r2SCAN+rVV10 run on Mg₃Al₂S₆ (R3) finished: ρ = 2.12 g/cm³, E_hull (compound itself excluded from the hull) = 73 meV per atom, cohesive energy Ec = 4.30 eV/atom
DFT (r2SCAN) run on Fe5Co6Ga (Immm) finished: average volume per atom = 11.5 Å³ per atom
DFT (r2SCAN) run on Sr₆N₃ClF₂ (P3̄m1) finished: enthalpy of formation = -1.94 eV/atom
Meep, on r2SCAN run on Ca₂TiRuO₆ (P2₁/c), gap: HSE06, wavelength: 365, period: 100, width: 30, height: 150 finished: wire-grid polarizer extinction ratio at 365 nm = 12.6 dB, wire grid polarizer transmission (365 nm) = 72 %
Meep, on r2SCAN run on Cu₂GeTeS₂ (Imm2), gap: own, wavelength: 365, period: 100, width: 30, height: 150 finished: wire-grid polarizer extinction ratio at 365 nm = 22.7 dB, wire grid polarizer transmission (365 nm) = 68 %
DFT (r2SCAN) run on (100) monoclinic ZnAs₂ surface finished: ionization potential = 4.56 eV
hybrid DFT (HSE06) run on ordered Sc₀.₅Al₀.₅N (Pna2₁) finished: net magnetization = 0.00 μ_B/atom
DFT (r2SCAN) run on TmRh₆Si₄ (P6̄m2) finished: shear modulus = 98 GPa, E = 256 GPa
DFT (r2SCAN) run on Ag₂MnGeS₄ (I4̄) finished: average volume per atom = 22.1 Å³ per atom
r2SCAN+rVV10 run on CuBC₄N₄ (P4̄3m) finished: average volume per atom = 15.5 Å³ per atom
strained cells' levels (r2SCAN, without spin-orbit coupling) run on Cd4Te2SeS (I-42m) finished: deformation potential E_def of the valence band = 1.9 eV
hybrid DFT (HSE06) run on P2-NaCoO2 (P63/mmc) finished: ω_max(Γ) in HSE06 without LO-TO splitting = 684 cm⁻¹, Raman scattering efficiency of the strongest peak above 50 cm⁻¹ (HSE06) = 94.0 10⁻⁹ per cm and steradian, HSE06 Raman efficiency summed over all non-longitudinal modes above 50 cm⁻¹ = 176.7 10⁻⁹ per cm and steradian, integrated intensity of the strongest Raman mode normalized to the total spectral area, calculated with HSE06 = 53 %, position of the strongest Raman peak (HSE06) = 618 cm⁻¹; vs experiment: NaCoO2 (R-3m): highest zone-centre phonon = 586 cm⁻¹ (powder, Raman scattering)
hybrid DFT (HSE06) run on GeSb₄Se₄ (P3̄m1) finished: calculated minimum direct energy gap = 0.42 eV, ρ = 5.46 g/cm³, E_hull (compound itself excluded from the hull) = 57 meV per atom
r2SCAN+rVV10 run on K₄(C₄H₄O₆)₂·H₂O (C2) finished: enthalpy of formation = -1.15 eV/atom
DFT (r2SCAN) run on Sr3Sn4 (Cmcm) finished: ρ = 5.26 g/cm³, E_hull (compound itself excluded from the hull) = 57 meV per atom, cohesive energy Ec = 3.29 eV/atom, density of states at the Fermi level = 0.43 per eV per atom
a thermal average over PBEsol's bands (fitted to HSE06's) run on TbZnSbO (P4/nmm) finished: m*_cond (electrons, HSE06 bands) = 1.046 m_0
DFT (r2SCAN) run on ordered Hg₀.₅Cd₀.₅Se₀.₅S₀.₅ (R3m) finished: shear modulus = 15 GPa, E = 41 GPa
DFT (r2SCAN) run on Ti₆ZnSn (Pm3̄) finished: enthalpy of formation = -0.20 eV/atom
DFT (r2SCAN) run on spinel LiTi2O4 (Fd-3m) (remark: the magnetic order is undecided) finished: max. atomic moment = 0.20 μ_B, magnetic polarization J = 0.09 T, magnitude of the spin polarisation P at the Fermi energy = 23 %, magnetic energy difference ΔE = E_other − EFM (lowest-energy other order) = 4 meV per magnetic atom
Boltzmann equation in r2SCAN+U run on karrooite (MgTi₂O₅), temperature: 300 finished: average lattice thermal conductivity at 300 K (r2SCAN+U) = 10.86 W/mK, lattice thermal conductivity along the least conductive direction at 300 K (BTE, r2SCAN+U) = 10.20 W/mK, lattice thermal conductivity anisotropy κ_max/κ_min at 300 K (r2SCAN+U, BTE) = 1.14, mean relative phonon linewidth at 300 K (BTE, r2SCAN+U) = 2.59 %, κC/(κP + κC) at T = 300 K (r2SCAN+U phonon BTE) = 6.23 %
r2SCANh run on ScPaSe₄ (R3̄m) finished: enthalpy of formation = -1.58 eV/atom
r2SCAN+U run on alpha-Ni₂P₂O₇ finished: enthalpy of formation = -2.10 eV/atom
DFT (r2SCAN) run on (001) Na₂Ti₂O₅ surface (C2/m) finished: ionization potential = 6.03 eV
DFT (PBEsol) run on Ca₅GeSi₂ (I4/mcm) finished: enthalpy of formation = -0.58 eV/atom
DFT (r2SCAN) run on Ca₃Zr₂O₇ (Cmc2₁) finished: ρ = 4.26 g/cm³, E_hull (compound itself excluded from the hull) = 24 meV per atom, cohesive energy Ec = 6.64 eV/atom
DFT (r2SCAN) run on Cd₃BeS₄ (I4̄2m) finished: BTE-calculated LTC along the a axis at 300 K using r2SCAN = 6.66 W/mK, κL along b at 300 K (r2SCAN, phonon BTE) = 6.66 W/mK, r2SCAN BTE lattice thermal conductivity along c at 300 K = 5.92 W/mK, thermal-conductivity-weighted median phonon mean free path at 300 K from r2SCAN BTE calculations = 147.5 nm, isotopically pure average lattice thermal conductivity at 300 K (r2SCAN, BTE) = 6.62 W/mK, four-phonon (4ph) share of scattering among the phonons responsible for heat transport at 300 K from the Peierls–Boltzmann equation in r2SCAN = 15.0 %
DFT (r2SCAN) run on CaSi₂O₅ (P1̄) finished: BTE-calculated LTC along the a axis at 300 K using r2SCAN = 4.79 W/mK, κL along b at 300 K (r2SCAN, phonon BTE) = 8.78 W/mK, r2SCAN BTE lattice thermal conductivity along c at 300 K = 6.69 W/mK, thermal-conductivity-weighted median phonon mean free path at 300 K from r2SCAN BTE calculations = 37.1 nm, isotopically pure average lattice thermal conductivity at 300 K (r2SCAN, BTE) = 6.76 W/mK, four-phonon (4ph) share of scattering among the phonons responsible for heat transport at 300 K from the Peierls–Boltzmann equation in r2SCAN = 5.0 %
AMSET without the carriers' screening of phonons (r2SCAN's bands fitted to HSE06's, with spin-orbit coupling) run on CuCdAlS₃ (Cm) finished: fraction of hole scattering due to polar phonons in the pure crystal at 600 K = 93 %, p-type power factor anisotropy at 600 K (AMSET, best-axis peak over worst-axis value at the same doping) = 63.9, (S²σ)_max for hole doping along the highest-PF axis (AMSET, T = 600 K) = 20.5 μW/(cm K²), AMSET electrical conductivity at 600 K for a hole concentration of 10¹⁹ cm⁻³ = 10 S/cm, hole mobility at p = 10¹⁹ cm⁻³ and 600 K (AMSET) = 6 cm²/Vs
hybrid DFT (HSE06) run on Bi₃ScO₆ (Ia3̄) finished: calculated minimum direct energy gap = 3.29 eV
DFT (r2SCAN) run on (112̄1) Ti₄Al₃ surface (P6/mmm) finished: work function Φ = 4.13 eV
the Bethe-Salpeter equation for an X-ray absorption spectrum (on r2SCAN's bands) run on (NO2)TaF6 (Cmmm) (remark: at one of F's 2 sites) finished: BSE absorption cross-section at the first F K-edge peak = 1.58 Mb
hybrid DFT (HSE06) run on Sr₂Ag₂ZrS₅ (C2/m) finished: p-type Fermi surface complexity factor calculated with the HSE06 hybrid functional = 1.3, smallest principal hole effective mass (HSE06) = 0.33 m_0, HSE06 hole effective mass along the heaviest direction = 2.16 m_0, minimum vertical separation between the two highest valence bands near the VBM (HSE06) = 0.38 eV, assured HSE06 complexity factor for holes = 1.3, assured hole DOS mass mdh calculated with the HSE06 hybrid functional = 0.71 m_0